DFT results

Q: What does r²SCAN give for iron diboride (FeB2) [P63/mmc, no. 194]?
A: The maximum on-site magnetic moment is 0.90 μ_B, the saturation magnetization is 0.00 T, the Fermi-level spin polarization magnitude is 0.00 % and the ferromagnetic stabilization energy relative to the lowest competing magnetic order is -24 meV per magnetic atom.

Task: estimate the r²SCAN result for beryllium aluminate (BeAl2O4) [P-3m1, no. 164].
Answer: G-modulus 152 GPa and Young's modulus 372 GPa
Experiment gives BeAl2O4 (Pnma) a Young's modulus of 446 GPa. Experiment gives BeAl2O4 (olivine, Pnma) a shear modulus of 158.58 GPa (298 K, Hill average from single-crystal constants, ultrasonic pulse).

Task: estimate the r²SCAN result for the (100) face of La4NiAl [F-43m, no. 216].
Answer: γ_surf 0.9 J/m^2

Q: What does r²SCAN give for LiZn2BS4 [Pmc21, no. 26]?
A: The density ρ is 3.32 g cm⁻³, the decomposition energy (negative if stable) is 11 meV atom⁻¹ and the atomisation energy per atom is 3.76 eV per atom.

Q: What does r²SCAN give for the (110) face of TaAu2 [I4/mmm, no. 139]?
A: The γ_surf is 1.1 J/m^2.

Q: What does r²SCAN give for the (112) face of Mg5Mo6O15 [I-4m2, no. 119]?
A: The γ_surf is 0.9 J/m^2.

Task: estimate the r²SCAN result for CaHoTl2 [P4/mmm, no. 123] (remark: 4f moments left out).
Answer: magnetization M 0.0 Bohr magnetons per atom

Task: estimate the HSE result for BiAuO2 [C2/c].
Answer: computed minimum direct band gap 2.76 eV, computed SOC-corrected band gap 2.03 eV, density ρ 8.91 g cm⁻³ and decomposition energy (negative if stable) 58 meV atom⁻¹

Task: estimate the r²SCAN result for Nb3Ir5 [Amm2, no. 38].
Answer: incompressibility 293 GPa

Task: estimate the BEEF-vdW result for LiTiPd [P4/nmm, no. 129].
Answer: magnetization M 0.0 Bohr magnetons per atom

Q: What does r²SCAN give for the (110) face of Mo6Ni16As7 [Fm-3m, no. 225] (spin-unpolarized)?
A: The γ_surf is 1.6 J/m^2.

Task: estimate the r²SCAN result for BaTh2W6Si6C3 [Cmmm, no. 65].
Answer: surface energy for the energetically favored orientation and termination 0.72 J/m^2

Q: What does G0W0 with spin-orbit coupling give for In2Ga4Al2SbAs7 [Pm, no. 6]?
A: The computed VBM–CBM gap is 1.2 eV.

Task: estimate the LDA result for Ti2Ni4Pd5Al [P4/mmm, no. 123].
Answer: enthalpy of formation -0.6 eV per atom

Q: What does HSE give for Cs2SrI4 [Pbam, no. 55]?
A: The computed VBM–CBM gap is 4.7 eV.

Task: estimate the r²SCAN+rVV10 result for Nb2W2O11 [C2/m, no. 12].
Answer: enthalpy of formation -2.5 eV per atom

Q: What does r²SCAN+U give for Sc16W7O46 [C2/m] (remark: the magnetic order is undecided)?
A: The maximum on-site magnetic moment is 0.45 μ_B, the saturation magnetization is 0.03 T and the ferromagnetic stabilization energy relative to the lowest competing magnetic order is 0.0 meV per magnetic atom.

Q: What does r²SCAN give for Zn3Be4O7 [P63, no. 173]?
A: The magnetization M is 0.0 Bohr magnetons per atom.

Q: What does r²SCAN+rVV10 give for Cu2HgSnSe2S2 [C2, no. 5]?
A: The density ρ is 6.14 g cm⁻³, the decomposition energy (negative if stable) is 25 meV atom⁻¹, the atomisation energy per atom is 3.36 eV per atom and the DOS(EF) is 0.00 per eV per atom.

Q: What does DD-r²SCANH give for CaBe2Al2N4 [P4/m, no. 83]?
A: The DD-r²SCANH direct–fundamental gap difference Eg,dir − Eg is 0.26 eV.

Q: What does r²SCAN give for BaZnGe [P-6m2, no. 187]?
A: The G-modulus is 32 GPa and the Young's modulus is 78 GPa.

Task: estimate the r²SCAN result for sodium cuprate(III) (NaCuO2) [Cmcm, no. 63].
Answer: computed minimum direct band gap 1.24 eV

Task: estimate the r²SCAN+rVV10 result for Zr2TeS3 [P-3m1, no. 164].
Answer: G-modulus 22 GPa and Young's modulus 53 GPa

Q: What does r²SCAN give for Mg7Be16N15 [C2/m, no. 12]?
A: The atomic volume is 8 Å³/atom.

Task: estimate the r²SCAN result for kappa-Hf9Re4Co.
Answer: density ρ 15.01 g cm⁻³, decomposition energy (negative if stable) -54 meV atom⁻¹, atomisation energy per atom 6.93 eV per atom and DOS(EF) 0.64 per eV per atom

Task: estimate the r²SCAN+rVV10 result for HgZn4BeTe6 [C222, no. 21].
Answer: atomic volume 28 Å³/atom

Task: estimate the r²SCAN+rVV10 result for La12Bi3PdSe8 [C2/m, no. 12].
Answer: density ρ 6.97 g cm⁻³, decomposition energy (negative if stable) 27 meV atom⁻¹, atomisation energy per atom 5.40 eV per atom and DOS(EF) 0.40 per eV per atom

Task: estimate the r²SCAN result for W2Be3Si [P63/mmc, no. 194].
Answer: G-modulus 171 GPa and Young's modulus 415 GPa

Q: What does r²SCAN+rVV10 give for an interstitial hydrogen atom (H_i) in Cu9Mg2GaSn4Te16 [P-42m, no. 111]?
A: The binding energy of a single interstitial H atom is -0.61 eV, the ΔV_rel(H_i) is -4.9 Å3 and the change in total magnetic moment of the cell on adding one H atom is 0.00 μ_B.

Q: What does GGA-PBEsol give for Hf3Ti3In2B [P-62m]?
A: The G-modulus is 65 GPa and the Young's modulus is 165 GPa.

Q: What does r²SCAN give for the (021) face of MnCo2B [Pnma, no. 62]?
A: The vacuum work function is 4.4 eV.

Q: What does an estimate of Ce³⁺'s light (r²SCAN+U ΔSCF and a learned potential's force constants) give for BaInI3 [Pnma]?
A: The estimated Ce³⁺ Stokes shift is 0.13 eV and the predicted full width at half maximum of each of the two Ce³⁺ emission sub-bands at 300 K is 139 meV.